IrTeCl (space group Pnma) was studied in r2SCAN+D4, where its atomic volume equals 23 Å^3/atom.

Within r2SCAN, Rb₂NiP₂ (space group I4/mmm) is found to have an atomic volume of 34 Å^3/atom.

Within r2SCAN+U, CoMn2O4 (space group I41/amd) is found to have an atomic volume of 11 Å^3/atom.

orthorhombic lanthanum manganite was studied in PBE+U, where its atomic volume equals 13 Å^3/atom. As measured, it has a volume of 12.14 Å³/atom (diffraction).

Within LDA, Cu₂MgO₄ (space group P1̄) is found to have an atomic volume of 11 Å^3/atom.

Within r2SCAN+rVV10, Tl2CuFeF6 (space group Fm-3m) is found to have an atomic volume of 14 Å^3/atom.

Within r2SCAN+rVV10, sodium orthoantimonate (Na₃SbO₄) (space group P2/c) is found to have an atomic volume of 12 Å^3/atom. Measurements on it find a volume of 12.21 Å³/atom (diffraction).

LuPt₂B (space group P6₂22) was studied in PBE, where its atomic volume equals 16 Å^3/atom.

Within r2SCANh, K₃TaS₄ (space group Pnma) is found to have an atomic volume of 30 Å^3/atom. Measurements on it find a volume of 29.71 Å³/atom (293 K, diffraction).

Within r2SCAN, Li₄WO₅ (space group P1̄) is found to have an atomic volume of 9 Å^3/atom.

FeV₂O₆ (space group Pnnm) was studied in r2SCAN, where its atomic volume equals 10 Å^3/atom.

Within HSE06+D3, HfSeS₂ (space group Pm) is found to have an atomic volume of 21 Å^3/atom.

Within r2SCAN, L21 TiMnCo₂ is found to have an atomic volume of 12 Å^3/atom.

CsAsTeO6 (space group Imma) was studied in r2SCAN, where its atomic volume equals 13 Å^3/atom.

Within r2SCAN, Gd3MgN (space group Pm-3m) is found to have an atomic volume of 24 Å^3/atom.

Within r2SCAN, MgHfO2 (space group P63/mmc) is found to have an atomic volume of 11 Å^3/atom.

Ti₂VIr₃Ga₃ (space group P6₃/mmc) was studied in PBE, where its atomic volume equals 15 Å^3/atom.

Sc₃V₂F₁₅ (space group P2/m) was studied in r2SCAN+U, where its atomic volume equals 16 Å^3/atom.

ordered Hf₁.₅Zr₁.₅N₄ (space group R3̄m) was studied in r2SCAN+rVV10, where its atomic volume equals 13 Å^3/atom.

Within r2SCAN, lutetium oxysulfide (Lu₂O₂S) (space group P3̄m1) is found to have an atomic volume of 15 Å^3/atom.

Within r2SCAN, Cu₂Mn₂GeTe₄ (space group Fmm2) is found to have an atomic volume of 27 Å^3/atom.

Within r2SCAN+rVV10, ZrSb (space group P6₃/mmc) is found to have an atomic volume of 25 Å^3/atom.

YCo₄Ni (space group P6₃/mmc) was studied in r2SCAN, where its atomic volume equals 14 Å^3/atom.

Li₃AsF₆ (space group P1̄) was studied in r2SCAN, where its atomic volume equals 11 Å^3/atom.